Calculated properties

rhombohedral ScGa₂AlO₆ [R3], -2.25% biaxial strain in the (0001) plane, other dimensions held / LDA / hole eff. mass (directional harmonic avg.): 1.965 m_0 / E_strained − E_unstrained: 18.71 meV atom⁻¹ / average in-plane stress (tensile positive): -14.57 GPa
trigonal Hf₄ZrNbN₆ [P3m1], -1.5% biaxial strain in the (0001) plane / PET-OMat-S (machine-learned potential) / mean atomic volume: 11.5 A^3/atom
rhombohedral Zn₂SnGeO₆ [R3], +2.4% biaxial strain in the (0001) plane / rigid-ion Morse (force field) / E_strained − E_unstrained: 14.85 meV atom⁻¹ / average in-plane stress (tensile positive): 9.184 GPa
cubic sodium disulfide [F4̄3m] / SevenNet-l3i5 (machine-learned potential) / mean atomic volume: 32.9 A^3/atom; vs measured: NaS (R-3m): volume 26.23 Å³/atom (diffraction)
orthorhombic NiCuZn₂ [Pmmm], +2.4% biaxial strain in the (010) plane / vdW-DF-cx / lowest optical phonon frequency at Γ (imaginary shown as negative): 160.2 cm-1
pyrochlore lanthanum dititanate [Fd3̄m], +1% biaxial strain in the (110) plane / r2SCAN / crystallographic density Dx: 5.615 g/cm3 / average nearest-neighbor distance ⟨dNN⟩: 2.068 angstrom / minimum distance from La to its nearest neighbors: 2.264 angstrom / d_max from La to its first coordination shell: 2.271 angstrom / strain along the (110) plane normal: -0.751 %; vs measured: unstrained La2Ti2O7 (P21): density 5.6 g/cm³
monoclinic trinickel tetraselenide, +3% biaxial strain in the (010) plane / PBE / mean atomic volume: 17.4 A^3/atom; vs measured: unstrained Ni3Se4 (C2/m): volume 16.79 Å³/atom (diffraction)
trigonal MnPtS₂ [P3̄m1] / PBE (remark: not the ground state) / E_f: -0.22 eV atom⁻¹
orthorhombic Ni₂Ag₃Cu₂Ga [Pmmm] / PET-OMat-S (machine-learned potential) / bulk modulus K: 124 GPa
trigonal MoReS₃Se [P3m1] / r2SCAN (remark: doubtful: it includes the strain energy of another functional's geometry) / E_f: -0.60 eV atom⁻¹
monoclinic InGaAlP₃ [Cm], -4.5% uniaxial strain along [010], other dimensions held / PBE / lowest optical phonon frequency at Γ (imaginary shown as negative): 77.21 cm-1 / orientationally averaged electronic relative permittivity εr,∞: 9.714 / long-wavelength index of refraction (isotropic average): 3.117
trigonal Mo₄SSe₇ [P3m1], -3.6% biaxial strain in the (0001) plane / PBE+D3(BJ) / strain along the (0001) plane normal: 1.518 %